Q: What does GFN1-xTB (tight binding) give for an arsenic atom occupying a sulfur lattice site (AsS) (site 2 of 4) in TiMoS4 (R3m, #160) (1 in 16) (remark: doubtful: it relaxed to a cell whose proportions differ from the given one's by over 8%)?
A: The D(E) averaged from about 0.4 eV below to about 0.4 eV above E_F is 0.441 states/eV per atom.

Q: What does r2SCAN meta-GGA give for a carbon atom occupying a nitrogen lattice site (CN) (site 4 of 4) in Ge3Si3N8 (Imm2, #44) (1 in 16)?
A: The calculated largest E_g near the Fermi energy is 1.715 eV and the calculated occupied-unoccupied gap is 0.000 eV.

Task: estimate the HSE06@PBE result for a (110)-oriented Na2HF surface (P4/mmm, #123) (9.4 Å film).
Answer: ionization potential 5.21 eV

Q: What does HSE06@PBE give for an atomically thin sheet of 3R-WS2 (R3m, #160) (2 layers)?
A: The calculated E_gap is 1.89 eV.
When WS2 (R3m) is measured, the optical gap is 1.95 eV (film, 1 layer, 295 K, micro-photoluminescence peak).

Task: estimate the r2SCAN+rVV10 result for a substitutional tin impurity (SnTa) in Ta (Im-3m, #229) (1 in 32) (remark: doubtful: it includes the strain energy of another functional's geometry).
Answer: substitution energy E_sub -0.22 eV

Task: estimate the DFT (PBEsol) result for a (100)-oriented IrPd2NiGe2 surface (P4/nmm, #129) (5.6 Å film).
Answer: work function Φ 4.85 eV

Q: What does PBE+D3(BJ) give for a sheet of CuSe (Pmmn) (2 layers)?
A: The cleavage energy is 0.63 J m-2.

Q: What does DFT (PBE) give for an aluminum atom occupying a zinc lattice site (AlZn) in CeAgZnAs2 (P3m1, #156) (1 in 6)?
A: The substitution energy E_sub is 0.28 eV.